Calculated properties

[r2SCAN+U] NiSiO4 (C2/m): volume = 10.6 Å³ per atom
[r2SCAN] Cr3S4 (Cmcm): volume = 16.7 Å³ per atom [experiment: Cr3S4 (C2/m): volume = 15.71 Å³/atom (diffraction)]
[HSEsol] TiLi3RbS4 (R3m, #160): volume = 24.6 Å³ per atom
[r2SCAN] Sc6Ge (P6_3/m, #176): volume = 22.4 Å³ per atom
[r2SCAN] RhSc3C4 (Immm, #71): volume = 11.6 Å³ per atom [experiment: RhSc3C4 (C2/m): volume = 11.55 Å³/atom (diffraction)]
[r2SCAN+rVV10] KSbTeO6 (P312, #149): volume = 15.5 Å³ per atom
[r2SCAN] Cr4Si3 (P-31m, #162): volume = 12.3 Å³ per atom
[r2SCAN+rVV10] SiTeS4 (P-1, #2): volume = 27.1 Å³ per atom
[r2SCAN] Mo2Nb3C (C2/m, #12): volume = 15.2 Å³ per atom
[r2SCAN+rVV10] Zn3RhSb3 (Pnma, #62): volume = 20.4 Å³ per atom
[r2SCAN+U+rVV10] cubic dinitrogen tetroxide (Im-3, #204): volume = 12.2 Å³ per atom [experiment: volume = 12.94 Å³/atom (100 K, diffraction)]
[r2SCAN] Sc2Sr2Se5 (P-1, #2): volume = 26.5 Å³ per atom
[r2SCAN] Zn2Cu2O3 (C2, #5): volume = 12.0 Å³ per atom
[r2SCAN+U] Co11Li22O20F4 (C2, #5): volume = 9.0 Å³ per atom
[r2SCAN] GaSi (P-3m1): volume = 21.9 Å³ per atom
[r2SCAN] MoCsN2 (Fd-3m, #227): volume = 20.5 Å³ per atom
[r2SCAN+rVV10] indium monoselenide (InSe) (R-3, #148): volume = 35.0 Å³ per atom
[r2SCAN] ordered Sc0.25Ga0.75N (Pmn2_1, #31): volume = 11.4 Å³ per atom
[r2SCAN+rVV10] SmK3Sb2 (Ibam, #72): volume = 42.7 Å³ per atom
[r2SCAN] RuZr2O6 (P2_1/c, #14): volume = 11.5 Å³ per atom
[r2SCAN+U] Mn2O5P (C2/c, #15): volume = 11.6 Å³ per atom
[r2SCAN+rVV10] ZrPb2O5 (P2_1/c, #14): volume = 14.2 Å³ per atom
[r2SCAN] MoTa2N5 (Pma2, #28): volume = 12.6 Å³ per atom
[r2SCAN+rVV10] CoCu2Se3 (P-3m1, #164): volume = 17.8 Å³ per atom
[r2SCAN] NbGe5 (P2, #3): volume = 19.8 Å³ per atom
[r2SCAN+rVV10] ZnGe3Sb2 (Pmma, #51): volume = 26.2 Å³ per atom
[r2SCAN] Al2Mo (Immm, #71): volume = 15.1 Å³ per atom
[r2SCAN] Ba4CoFeN4 (P63/m): volume = 23.2 Å³ per atom
[r2SCAN+rVV10] CrGaGeS5 (P1, #1): volume = 20.8 Å³ per atom
[r2SCAN] WIrAg2O6 (R3, #146): volume = 13.6 Å³ per atom
[r2SCAN] SrRu2Si (Pmma): volume = 20.3 Å³ per atom
[r2SCAN] Ta7B2 (I-4m2): volume = 15.1 Å³ per atom